PET-OMat-S (machine-learned potential) gives HfSiC$_2$ in P3m1, trigonal (remark: without LO-TO splitting) an ω$_{max}$(Γ) of 775 1/cm.
When NaH (Fm-3m) at ambient pressure is measured, the highest zone-centre phonon is 500.3 cm⁻¹ (powder, zone-centre TO phonon). GGA-PBE predicts that NaH in Fm-3m (at 3 GPa) (remark: without LO-TO splitting) has an ω$_{max}$(Γ) of 602 1/cm.
GGA-PBEsol gives Nb3Al5 in P4/mmm (remark: without LO-TO splitting) an ω$_{max}$(Γ) of 332 1/cm.
LDA predicts that gamma-titanium monoaluminide (remark: without LO-TO splitting) has an ω$_{max}$(Γ) of 319 1/cm.
GGA-PBEsol predicts that layered lithium niobite (external pressure of 16 GPa) (remark: without LO-TO splitting) has an ω$_{max}$(Γ) of 756 1/cm.
Experimentally, unstrained GeTe (rhombohedral, R3m) has a highest zone-centre phonon of 123 cm⁻¹ (A1 mode, Raman). GGA-PBEsol predicts that α-germanium(II) telluride in R3m, rhombohedral (+3% (11$\bar{2}$0) biaxial strain, out-of-plane dimension fixed) (remark: without LO-TO splitting) has an ω$_{max}$(Γ) of 132 1/cm.
GGA-PBEsol predicts that antifluorite dirubidium selenide (remark: without LO-TO splitting) has an ω$_{max}$(Γ) of 100 1/cm.
GGA-PBEsol predicts that MoTiN2 in P-6m2 (remark: without LO-TO splitting) has an ω$_{max}$(Γ) of 613 1/cm.